Simulation summary

Task: estimate the PBEsol result for InNZn2 [R-3m].
Answer: mean atomic volume 15 Å³ per atom

Task: estimate the HISS result for Sr3LaFe4C4 [I4mm].
Answer: mean atomic volume 18 Å³ per atom

Q: What does PBEsol give for Cd3HgS3Te [P3m1]?
A: The mean atomic volume is 27 Å³ per atom.

Task: estimate the rSCAN result for PdSbV6 [Pm-3].
Answer: mean atomic volume 14 Å³ per atom

Q: What does BEEF-vdW give for CdSe2Sn [P4/mmm]?
A: The mean atomic volume is 26 Å³ per atom.

Task: estimate the AM05 result for CSiSnTa [R3m].
Answer: mean atomic volume 17 Å³ per atom

Task: estimate the HISS result for Ge2SiSn2 [R3m] (at 2 GPa).
Answer: mean atomic volume 26 Å³ per atom

Task: estimate the LDA result for Al2NbTi [P4/mmm].
Answer: mean atomic volume 16 Å³ per atom

Task: estimate the MACE-MPA-0 (machine-learned potential) result for AlAs2In5Sb4 [P3m1] ((0001) plane strained biaxially by +2%).
Answer: mean atomic volume 34 Å³ per atom

Q: What does HSE06 give for Co3Fe2Mn [P4/mmm] ((110) plane strained biaxially by -1.2%)?
A: The mean atomic volume is 12 Å³ per atom.

Q: What does PBEsol give for Al2InN3 [P3m1] (at 3 GPa)?
A: The mean atomic volume is 12 Å³ per atom.

Task: estimate the SCAN+rVV10 result for Rh2Ru [Immm].
Answer: mean atomic volume 13 Å³ per atom

Task: estimate the LDA result for CBrN [Pmmn] (at 6 GPa).
Answer: mean atomic volume 15 Å³ per atom

Q: What does PBEsol give for F6Li2MoNa [R-3] (uniaxial strain ∥ [0001]: -3%)?
A: The mean atomic volume is 12 Å³ per atom.

Q: What does PBEsol give for Fe6Al3VSi2 [Cmmm]?
A: The mean atomic volume is 11 Å³ per atom.

Task: estimate the MACE-MPA-0 (machine-learned potential) result for O8P2SrTi [C2/m].
Answer: mean atomic volume 14 Å³ per atom
In the lab, O8P2SrTi (C2/c) shows a volume of 12.90 Å³/atom (293 K, diffraction).

Task: estimate the LDA result for Nb3W2 [R-3m].
Answer: mean atomic volume 16 Å³ per atom

Q: What does HSE06 give for Ca2O4Pd [Cmmm]?
A: The mean atomic volume is 14 Å³ per atom.

Task: estimate the GFN1-xTB (tight binding) result for SSeW [R3m] (at 6 GPa).
Answer: mean atomic volume 16 Å³ per atom

Q: What does rVV10 give for PtS4Se2Sn3Te2 [P1]?
A: The mean atomic volume is 26 Å³ per atom.

Q: What does rev-vdW-DF2 give for HfIn4Ta [P4/mmm]?
A: The mean atomic volume is 23 Å³ per atom.

Task: estimate the PBEsol result for scandium monosulfide [P63/mmc].
Answer: mean atomic volume 17 Å³ per atom
Experiment gives ScS (Fm-3m) a volume of 17.23 Å³/atom (diffraction).

Task: estimate the GFN1-xTB (tight binding) result for hexagonal gallium(III) phosphide ((10-10) plane strained biaxially by +1.5%).
Answer: mean atomic volume 23 Å³ per atom
As measured, unstrained GaP (F-43m) has a volume of 20.24 Å³/atom (diffraction).

Q: What does LDA give for Mg2SSe [I-42d]?
A: The mean atomic volume is 23 Å³ per atom.